First-principles data

At the HSE06 level, orthorhombic Se1 Sn3 Sr1 Te3 in Amm2, #38 shows a volume per atom of 32.5 Å³/atom.

At the LDA level, tetragonal ordered In₀.₂₅Al₀.₇₅Sb in P4̄m2, #115 (in the unit cell of GaAl₃Sb₄) shows a directionally averaged hole effective mass (harmonic mean) of 0.165 m₀.

According to PBEsol, MgPb2SnTe4 in C2/m has a formation energy of -0.46 eV atom⁻¹.

According to PBEsol, tetragonal Pt₈Pd₂ZnHg intermetallic in I4/mmm, #139 (in the unit cell of Pt₈Ni₂ZnHg) has a computed VBM–CBM gap of 0.00 eV.

At the HISS+SOC level, trigonal Ga2 In2 S3 Te1 in P3m1, #156 shows a computed lowest direct band-gap energy E_dir of 1.056 eV.

At the BEEF-vdW level, L10 CoPt in P4/mmm shows a total magnetic moment per atom of 1.15 μB per atom. Experiment gives it a net moment of 1.2 μB/atom.

At the r²SCAN level, orthorhombic C1 Ge1 Si2 in Pmn2₁, #31 (+1.2% axial strain in the [010] direction) shows a DOS within ~0.2 eV of E_F of 0.158 states/eV per atom, a strain energy of 1.432 meV atom⁻¹ and a uniaxial stress (tension positive) of 2.450 GPa.

According to HSE06, rhombohedral VGaF₆ (vanadium gallium fluoride) in R3̄, #148 (+2.25% equibiaxial strain in (0001), other strain components zero) has a lowest zone-center optical phonon frequency (negative if imaginary) of 73.96 cm⁻¹.